Calculations on AgCu3Si2Se6 (P1, triclinic) with HSE06 yield a volume of 22 Å³/atom.
With MACE-MPA-0+D3(BJ) (machine-learned potential), we obtain for magnesium gallate (Cmcm, orthorhombic) a bulk modulus of 188 GPa. Measurements on MgGa2O4 (spinel, Fd-3m) find a bulk modulus of 192 GPa (single crystal, 298 K, calculated from measured stiffnesses).
Calculations on Sn2ZrS3Se3 (P3m1, trigonal) with HSE06+D3(BJ) yield a calculated band gap of 0.7 eV.
With M08-SO, we obtain for Bi2Sr2O7 (Imma, orthorhombic) ((010) plane strained biaxially by -1%) a calculated smallest direct gap of 4.397 eV.
With mBEEF, we obtain for Li2RbSb (R-3m, rhombohedral) a volume of 30 Å³/atom.
With MACE-MPA-0 (machine-learned potential), we obtain for Ti3Te (Cmcm, orthorhombic) a shear modulus (Hill average) of 26.64 GPa, a Young's modulus (Hill average) of 74.16 GPa, a Poisson's ratio (Hill average) of 0.392, a longitudinal speed of sound in a polycrystal of 4.928 km/s, a transverse speed of sound in a polycrystal of 2.077 km/s and an elastic Debye temperature of 265.7 K.
Calculations on AlGa6AsSb6 (Imm2, orthorhombic) with PET-OMAD-S (machine-learned potential) yield a bulk modulus of 50 GPa.
Calculations on PdNaCsH2 (I4mm, tetragonal) ((001) plane strained biaxially by -0.75%) with PBEsol (remark: doubtful) yield a mean electronic relative permittivity of 8.503 and a long-wavelength refractive index (mean over directions) of 2.916.
Calculations on SnCdAg2SSe3 (Cm, monoclinic) with r²SCAN yield a mean distance from Ag to its 4 nearest neighbours of 2.621 Å.
With PET-OMat-S (machine-learned potential), we obtain for TaCr5 (P6/mmm, hexagonal) a shear modulus (Hill average) of 54.35 GPa, a Young's modulus (Hill average) of 150.4 GPa, a Poisson's ratio (Hill average) of 0.384, a longitudinal speed of sound in a polycrystal of 5.603 km/s, a transverse speed of sound in a polycrystal of 2.435 km/s and an elastic Debye temperature of 345.5 K.
With r²SCAN, we obtain for Cu2CaSiS4 (I-42m, tetragonal) (remark: doubtful: two programs disagree under PBEsol) a mean electron mass of 0.92 m_e.
Calculations on Ta4GeSi7 (Pmm2) with PBEsol yield an elastic Debye temperature of 546.9 K.
With PET-MAD-S 1.6 (machine-learned potential), we obtain for CsGaPH (P3m1) (remark: without LO-TO splitting) a top optical phonon of 1646 cm-1.
Calculations on AsPS3 (Pc) with rVV10 yield a calculated band gap of 1.9 eV.
With PBEsol, we obtain for Mo3AsP2 (P-6m2, hexagonal) a density of states within about 0.2 eV of the Fermi level of 0.432 states/eV per atom, a shear modulus (Hill average) of 133.1 GPa, a Young's modulus (Hill average) of 333.6 GPa, an elastic constant C11 of 337.8 GPa, an elastic constant C12 of 127.1 GPa and an elastic constant C13 of 167.2 GPa.
Calculations on Hf4N4SO (Cmmm, orthorhombic) with PBEsol yield an elastic Debye temperature of 281.6 K.
With PET-MAD-S 1.6 (machine-learned potential), we obtain for scandium vanadate (C2/m, monoclinic) a volume of 13 Å³/atom. When ScVO4 (I41/amd) is measured, the volume is 11.79 Å³/atom (296 K, diffraction).
Calculations on SrB2PtO6 (R-3, rhombohedral) ((11-20) plane strained biaxially by +1%) with r²SCAN yield a lowest optical phonon at the zone centre (negative if imaginary) of 115.6 cm⁻¹, a mean electronic relative permittivity of 4.104 and a long-wavelength refractive index (mean over directions) of 2.026.
Calculations on Cu2LiSi (Fm-3m, cubic) (under an applied pressure of 15 GPa) with LDA yield a volume of 10 Å³/atom. In the lab, Cu2LiSi (Fm-3m) at ambient pressure shows a volume of 12.04 Å³/atom (diffraction).
With r²SCAN, we obtain for Al4CdAs4Te (R3m, rhombohedral) (at the lattice parameters of CdAl4P4Te) a mean distance to the nearest neighbour of 2.430 Å and a mean distance from the As site to its 4 nearest neighbours of 2.414 Å.
Calculations on YIn2Al (P4/mmm) with HSE12s yield a volume of 23 Å³/atom.
Calculations on Sr2NaO6I (R-3, rhombohedral) with r²SCAN yield a mean electron mass of 0.60 m_e.
Calculations on InSn2N (R-3m, rhombohedral) with HSE06 yield a bulk modulus of 56 GPa.
Calculations on Cu3Ge (Pm-3m) with WC yield a volume of 12 Å³/atom.